Formula  Symmetry  System  Functional  Remark  ω_max(Γ) [1/cm]  measured
NbN  Fm-3m  -  DFT-PBE  without LO-TO splitting  379  -
rutile titanium dioxide  P42/mnm  (100) biaxial strain, ε = +1.5%  GFN1-xTB (tight binding)  without LO-TO splitting  656  unstrained TiO2 (rutile, P42/mnm): highest zone-centre phonon = 826 cm⁻¹ (Raman)
trigonal VS2 (vanadium disulfide)  P-3m1  -  PBE+D3(BJ)  without LO-TO splitting  448  highest zone-centre phonon = 390 cm⁻¹ (powder, 5 K, far-infrared absorption in a CsI pellet)
WSe2  -  sheet, on the lattice of WS2  DFT-PBE  without LO-TO splitting  308  -
monoclinic HfZr2CN2  C2/m  -  PET-OMat-S (machine-learned potential)  without LO-TO splitting  610  -
zinc-blende SiGe  -  (001) biaxial strain, ε = +0.75%  PET-MAD-S 1.6 (machine-learned potential)  without LO-TO splitting  409  Si0.5Ge0.5 (diamond-type random alloy, Fd-3m): highest zone-centre phonon = 490 cm⁻¹ (film, 300 K, Raman scattering)
monoclinic PdPt3Se3Te  Pm  -  DFT-PBEsol  without LO-TO splitting  267  -
tetragonal WS3 (tungsten trisulfide)  P4/nmm  -  DFT-PBE  without LO-TO splitting  525  -
rhombohedral Ru4C3Si  R3  -  PET-OMat-S (machine-learned potential)  without LO-TO splitting  680  -
monoclinic SnC5Si2  Cm  -  PET-OMat-S (machine-learned potential)  without LO-TO splitting  979  -
monoclinic iron cobalt boride (Fe3CoB4)  Pm  -  PET-OMat-S (machine-learned potential)  without LO-TO splitting  746  -
tetragonal Mn-Fe-Co compound MnFeCo6  P4/mmm  -  PET-OMat-S (machine-learned potential)  without LO-TO splitting  276  -
spinel CdIn2O4  Fd-3m  -  DFT-PBE  without LO-TO splitting  559  -
Bi2TiAlO6  P4/mmm  -  DFT-PBEsol  without LO-TO splitting  742  -
GaAlAsSb  R3m  +4.5% shear strain between [1-100] and [11-20]  DFT-PBEsol  without LO-TO splitting  329  -
hexagonal MoP (molybdenum phosphide)  P63/mmc  -  DFT (LDA)  without LO-TO splitting  471  MoP (P-6m2): highest zone-centre phonon = 409 cm⁻¹ (single crystal, Raman at room temperature)
rhombohedral gallium scandium oxide (Ga3ScO6)  R3  -  GFN1-xTB (tight binding)  without LO-TO splitting  591  -
tetragonal Hf2SiMoN4  P4mm  -  PET-OMat-S (machine-learned potential)  without LO-TO splitting  720  -
CuBiCl4  C2/m  -  PET-OMAD-S+D3(BJ) (machine-learned potential)  without LO-TO splitting  249  -
hexagonal Ni-Ga-Sn compound Ni6GaSn  P-6m2  -  SevenNet-l3i5 (machine-learned potential)  without LO-TO splitting  278  -
Sn7C  P-43m  -4.5% biaxial strain in the (001) plane, other dimensions held  GFN1-xTB (tight binding)  without LO-TO splitting  587  -
tetragonal NbAs (niobium arsenide)  I41md  uniaxial strain ε = +3% along [100]  DFT-r2SCAN  without LO-TO splitting  263  unstrained NbAs (body-centred tetragonal, non-centrosymmetric (C4v), I41md): highest zone-centre phonon = 275 cm⁻¹ (single crystal, 300 K, Raman spectroscopy)
orthorhombic europium zinc silicide (EuZnSi)  Immm  -  MACE-MPA-0 (machine-learned potential)  without LO-TO splitting  352  -
tetragonal hafnium zirconium oxide (HfZr3O8)  P-42m  (110) in-plane biaxial strain of -3%, no out-of-plane cell relaxation  DFT-PBEsol  without LO-TO splitting  739  -
LiCuClBr  P3m1  -  PBE+U+SOC  without LO-TO splitting  341  -
orthorhombic Hg2ZnSe2Te  Immm  -  PET-OMat-S (machine-learned potential)  without LO-TO splitting  126  -
hexagonal aluminum lutetium scandium oxide (Al2LuScO6)  P-6m2  -  DFT-PBEsol  without LO-TO splitting  815  -
wurtzite aluminum nitride  -  (0001) biaxial strain, ε = +1.2%  DFT-PBEsol  without LO-TO splitting  703  AlN (F-43m): highest zone-centre phonon = 646 cm⁻¹ (film, infrared spectroscopic ellipsometry)
orthorhombic tantalum sulfide (Ta2S5)  Cmmm  -  MACE-MPA-0 (machine-learned potential)  without LO-TO splitting  362  -
rhombohedral InSe (indium monoselenide)  R3m  -  PBE+D3(BJ)  without LO-TO splitting  224  highest zone-centre phonon = 227 cm⁻¹ (gamma (layered), Raman)
orthorhombic potassium lanthanum hafnium oxide (KLaHf2O6)  Amm2  -  MACE-MPA-0 (machine-learned potential)  without LO-TO splitting  763  -
cubic ZrN (zirconium nitride)  Fm-3m  at the lattice parameters of TiN  DFT-PBEsol  without LO-TO splitting  743  -